First-principles data

| Formula | Space group | Case | Theory | Remark | Magnetic moment [μB/atom] | experimental value |
|---|---|---|---|---|---|---|
| Fe$_2$Nb | I4/mmm, no. 139 | - | PBEsol+SOC | - | 1.18 | - |
| TlMoOCl$_4$ | C2, no. 5 | under biaxial strain of +1.5% in the (100) plane | rVV10 | - | 0.14 | - |
| L10 FePt | P4/mmm | at 3 GPa | SCAN | - | 1.76 | FePt (P4/mmm) at ambient pressure: net moment 1.7 μB/atom |
| AlNiCo$_2$ | P4/mmm, no. 123 | ε_[110] = -2%, uniaxial | r²SCAN+rVV10 | - | 0.78 | - |
| L12 Pd$_3$Fe | - | pressure: 2.5 GPa | WC | - | 1.08 | Pd3Fe (Cu3Au type, Pm-3m) at ambient pressure: saturation moment per atom 1.09 μB (0 K, ordered state) |
| Fe$_2$W | Fd$\bar{3}$m, no. 227 | - | r²SCAN+SOC | - | 1.65 | - |
| Co$_3$V$_2$ | I4/mmm, no. 139 | - | PBEsol+SOC | - | 0.37 | - |
| CoV | Pm$\bar{3}$m, no. 221 | - | WC | - | 0.93 | - |
| Zr$_2$VS$_6$ | P$\bar{3}$1m, no. 162 | - | DFT (r2SCAN) | - | 0.11 | - |
| Heusler Co2MnGa | Fm-3m | +1.6% uniaxial strain along [110], other dimensions held | optB86b-vdW | - | 1.02 | unstrained Co2MnGa (Fm-3m): saturation moment per atom 1.02 μB |
| perovskite RuYO$_3$ | - | - | DFT-PBEsol | - | 0.18 | - |
| manganese fluorotitanate | P$\bar{1}$, no. 2 | - | hybrid DFT (HSE06) | - | 0.00 | - |
| Mn$_2$Sc$_3$Mg | P4/mmm, no. 123 | at the lattice parameters of MgSc$_3$Ru$_2$ | PBEsol+SOC | - | 0.52 | - |
| Cu$_3$V | I4/mmm, no. 139 | at the lattice parameters of VNi$_3$ | DFT-PBEsol | - | 0.16 | - |
| Mn5SSe3Te | R3m | on the lattice of Zn5SSe3Te | hybrid DFT (HSE06) | - | 2.50 | - |
| Li2MnSnSe4 | I-4 | -3% (001) biaxial strain | RS-DDH | - | 0.00 | - |
| Zn$_3$MnSe$_4$ | P$\bar{4}$2m, no. 111 | - | hybrid DFT (HSE06) | - | 0.00 | - |
| D03 Fe$_3$Ge | - | +3% biaxial strain in (110), no Poisson relaxation | DFT (r2SCAN) | - | 1.91 | unstrained Fe3Ge (Fm-3m): saturation moment per atom 1.323 μB (saturation magnetisation) |
| AlCo$_2$FeC | P4/mmm, no. 123 | - | mBEEF | - | 0.76 | - |
| PrInSe2 | Amm2 | - | DFT-PBEsol | - | 0.52 | - |
| ScSbNi$_2$O$_6$ | R3, no. 146 | under biaxial strain of -1% in the (11$\bar{2}$0) plane | EV93 | not the ground state | 0.40 | - |
| V2MoFe | Fm-3m | on the lattice of V2CrFe | revTPSS | - | 0.00 | - |
| Mn$_4$CN | Fdd2, no. 43 | - | hybrid DFT (HSE06) | doubtful | 2.40 | - |
| Ta2Ti3CN4 | P-6m2 | - | BEEF-vdW | - | 0.00 | - |